Computed values

With DFT (r2SCAN), we obtain for SrCuCrS3 (P21/m) (spins up-up-down-down) a magnetic moment of 0.00 μ_B/atom.
Calculations on Zn4InAlO7 (P6_3/mmc) (-2.4% uniaxial strain parallel to [1-100]) with DFT (PBEsol) yield an electron effective mass m* of 0.23 m₀.
With DFT (r2SCAN), we obtain for ZrPt2S6 (C2/m) a calculated Eg of 1.05 eV.
With DFT (PBEsol), we obtain for D1a MoNi4 ((110) in-plane biaxial strain of +2%) a mean atomic volume of 11.4 Å³ per atom. In the lab, unstrained MoNi4 (I4/m) shows a volume of 11.66 Å³/atom (diffraction).
With DFT-LDA, we obtain for HfClI3 (P63mc) a mean atomic volume of 39.5 Å³ per atom.
Calculations on BN (boron nitride) (P-6m2) (+2% uniaxial strain parallel to [1-100]) with DD-r²SCANH yield a calculated smallest direct gap of 6.798 eV. In experiments on BN (hexagonal (layered), P63/mmc), the smallest direct gap is 6.42 eV (film, 300 K, photocurrent excitation spectroscopy).
Calculations on LaGe (lanthanum monogermanide) (P6_3/mmc) (wurtzite input cell) with BEEF-vdW (remark: doubtful: it includes the strain energy of another functional's geometry) yield an E_f of -0.28 eV atom⁻¹.
With DFT (PBEsol), we obtain for ZrFeGa5 (P4/mmm) a mean density of states in a window of roughly ±0.2 eV centred on EF of 0.356 states/eV per atom.
Calculations on Sn2W2S3Se5 (P3m1) with r²SCAN+rVV10 yield an E_f of -0.37 eV atom⁻¹.
With optB88-vdW, we obtain for C31H19N3 (Cc) (-0.5% biaxial strain in the (001) plane) a calculated smallest direct gap of 2.239 eV.
Calculations on CdGd3O (R-3m) with CHGNet 0.3.0 (machine-learned potential) yield a mean atomic volume of 23.8 Å³ per atom.
With HSE06+BSE, we obtain for hexagonal gadolinia (P-3m1) ((11-20) in-plane biaxial strain of +1.6%) (remark: doubtful) an exciton binding energy (lowest direct state) of 0.714 eV and a refractive index at λ = 589 nm from the Bethe–Salpeter equation of 2.086. As measured, unstrained Gd2O3 (Ia-3) has a refractive index of 1.96 (single crystal, median index).